First-principles data

Calculations on indium gallium zinc oxide (InGaZnO4) (R3m) (-3% equibiaxial strain in (11-20)) with r2SCAN yield a lattice constant a of 3.275 Å, a lattice constant c of 25.03 Å, a density of 6.524 g/cm³, a mean distance to the nearest neighbour of 1.956 Å, a shortest distance from In to its first shell of neighbours of 2.141 Å and a longest distance from In to its first shell of neighbours of 2.203 Å. When InGaZnO4 (R-3m) is measured, the density is 6.1 g/cm³ (single crystal, epitaxial film, X-ray reflectivity).
Calculations on Rb3KZn2Pb2 intermetallic (Pm) (-0.75% equibiaxial strain in (001)) with r2SCAN yield a lattice constant a of 6.855 Å, a lattice constant b of 6.638 Å, a lattice constant c of 7.250 Å, a density of 4.438 g/cm³, a mean distance to the nearest neighbour of 3.233 Å and a shortest distance from Zn to its first shell of neighbours of 2.654 Å.
With PBEsol, we obtain for FeAu intermetallic (R-3m) (non-spin-polarized) a lattice constant a of 2.719 Å, a lattice constant c of 12.83 Å, a density of 15.34 g/cm³ and a mean distance to the nearest neighbour of 2.653 Å.
Calculations on CaYPd4Si2P2 (P4mm) (ε_[110] = +2%, uniaxial) with r2SCAN yield a lattice constant a of 4.133 Å, a lattice constant c of 9.905 Å, a density of 6.605 g/cm³, a mean distance to the nearest neighbour of 2.483 Å, a shortest distance from Ca to its first shell of neighbours of 3.065 Å and a longest distance from Ca to its first shell of neighbours of 3.252 Å.
With PBEsol, we obtain for AgBi2S3Cl (P21/m) (+1% equibiaxial strain in (001)) a lattice constant a of 7.719 Å, a lattice constant b of 4.007 Å, a lattice constant c of 10.57 Å, a density of 6.860 g/cm³, a mean distance to the nearest neighbour of 2.677 Å and a shortest distance from Bi to its first shell of neighbours of 2.593 Å. In experiments on AgBi2S3Cl (P21/m), a = 7.765, b = 3.999, c = 10.829 Å (X-ray diffraction, on the paper's own axes).
Calculations on yttrium nickel germanide (YNiGe2) (Cmcm) with r2SCAN yield a lattice constant a of 4.102 Å, a lattice constant b of 16.69 Å, a lattice constant c of 4.106 Å, a density of 6.919 g/cm³ and a mean distance to the nearest neighbour of 2.508 Å.
Calculations on platinum selenide (Pt2Se3) (R-3m) with r2SCAN+rVV10 yield a lattice constant a of 3.744 Å, a lattice constant c of 50.27 Å, a density of 10.24 g/cm³ and a mean distance to the nearest neighbour of 2.487 Å.
With PBEsol, we obtain for Co3Ni4 intermetallic (I4/mmm) (ε_[001] = +2.4%, uniaxial) a lattice constant a of 2.419 Å, a lattice constant c of 24.96 Å, a density of 9.359 g/cm³, a mean distance to the nearest neighbour of 2.419 Å, a shortest distance from Co to its first shell of neighbours of 2.419 Å and a longest distance from Co to its first shell of neighbours of 2.466 Å.
With r2SCAN+D3(BJ), we obtain for CuOCl (Pna21) a lattice constant a of 10.95 Å, a lattice constant b of 6.674 Å, a density of 3.705 g/cm³ and a mean distance to the nearest neighbour of 1.930 Å.
With r2SCAN, we obtain for TaNbW2Co8 intermetallic (P3m1) (ε_[1-100] = -4.5%, uniaxial) a lattice constant a of 4.535 Å, a lattice constant c of 7.737 Å, a density of 13.03 g/cm³, a mean distance to the nearest neighbour of 2.378 Å, a shortest distance from Ta to its first shell of neighbours of 2.550 Å and a longest distance from Ta to its first shell of neighbours of 2.895 Å.
Calculations on titanium cobalt arsenide (TiCo2As2) (P-3m1) (ε_[1-100] = +1%, uniaxial) with r2SCAN yield a lattice constant a of 3.802 Å, a lattice constant c of 5.851 Å, a density of 7.207 g/cm³, a mean distance to the nearest neighbour of 2.338 Å, a shortest distance from Ti to its first shell of neighbours of 2.637 Å and a longest distance from Ti to its first shell of neighbours of 2.652 Å.
Calculations on Si2C3 (C2/m) (ε_[100] = +2%, uniaxial) with r2SCAN yield a lattice constant a of 16.00 Å, a lattice constant b of 3.014 Å, a lattice constant c of 4.361 Å, a density of 3.031 g/cm³, a mean distance to the nearest neighbour of 1.728 Å and a shortest distance from C to its first shell of neighbours of 1.603 Å.